Computed values

| Formula | Space group | Case | lab value | Functional | Computed minimum direct energy gap [eV] |
|---|---|---|---|---|---|
| orthorhombic BaPbZr$_{2}$O$_{6}$ | Amm2, No. 38 | - | - | HSE06@PBE | 5.167 |
| wurtzite GaP | - | - | GaP (P63mc): band gap 2.19 eV (nanostructure, film, 10 K, photoluminescence excitation) | PBE | 1.271 |
| hexagonal MoSSe | P6$_{3}$mc, No. 186 | - | - | rev-vdW-DF2 | 1.528 |
| rhombohedral LiOH | R3m, No. 160 | -4.5% uniaxial strain along [0001] | - | GW (G₀W₀@PBE) | 7.793 |
| hexagonal BN | P$\bar{6}$m2, No. 187 | -0.8% biaxial strain in the (0001) plane | BN (hexagonal (h-BN), P63/mmc): smallest direct gap 6.45 eV (film, doped, 300 K, photocurrent excitation spectroscopy) | HSE06@PBE | 5.901 |
| tetragonal Al$_{2}$PAs | P$\bar{4}$m2, No. 115 | - | - | LDA | 1.346 |
| KRbFBr | Pmmm | at 2 GPa | - | PBE | 4.829 |
| rhombohedral KNbO$_{3}$ | - | at 6 GPa | - | GW (G₀W₀@PBE) | 3.925 |
| tetragonal Cs$_{3}$HI$_{2}$ | P4/mmm, No. 123 | - | - | HSE06@PBE | 3.929 |
| Al2S3 | C2/m | - | Al2S3 (P61): band gap 4.1 eV | PBE | 1.714 |
| KLaSn2O6 | P4/mmm | - | - | HSE06@PBE | 3.809 |
| orthorhombic CaTiO$_{3}$ | Amm2, No. 38 | - | CaTiO3 (orthorhombic perovskite, Pnma): smallest direct gap 3.5 eV (Gamma-Gamma, approximate) | PBE | 2.985 |
| orthorhombic Ge$_{2}$SSe | Pmn2$_{1}$, No. 31 | -1.5% uniaxial strain along [100] | unstrained Ge2SSe (alloy, Pnma): smallest direct gap 1.38 eV (polarised absorption and photoreflectance) | LDA | 0.985 |
| rhombohedral KLiTa$_{2}$O$_{6}$ | R32, No. 155 | - | - | PBE | 2.609 |
| Mo2SSe3 | P3m1 | - | - | HSE06@PBE | 1.686 |
| defect chalcopyrite CdAl$_{2}$Te$_{4}$ | I$\bar{4}$, No. 82 | - | - | PBEsol0 | 2.936 |
| NaCl-type BaTe | - | - | - | GLLB-SC | 3.642 |
| BiSbSe$_{2}$Te | - | sheet | - | PBE0@PBE | 2.229 |
| ScInBi2O6 | R3 | +4.5% shear strain between [0001] and [11-20] | - | HSE03 | 4.149 |
| AlAs | - | -1.6% biaxial strain in the (110) plane | unstrained AlAs (zinc blende, F-43m): smallest direct gap 3.03 eV (300 K) | PBE0@PBE | 3.536 |
| trigonal InGa$_{3}$Te$_{4}$ | P3m1, No. 156 | - | - | HSE06 | 1.007 |
| tetragonal HfZrO$_{4}$ | P$\bar{4}$m2, No. 115 | - | - | HSE06@PBE | 6.431 |
| monoclinic Ag$_{4}$SeTe | Pc, No. 7 | - | - | HSE06@PBE | 0.513 |
| monoclinic CsLuC$_{2}$O$_{6}$ | C2/c, No. 15 | +2% uniaxial strain along [100] | - | HSE06@PBE | 6.728 |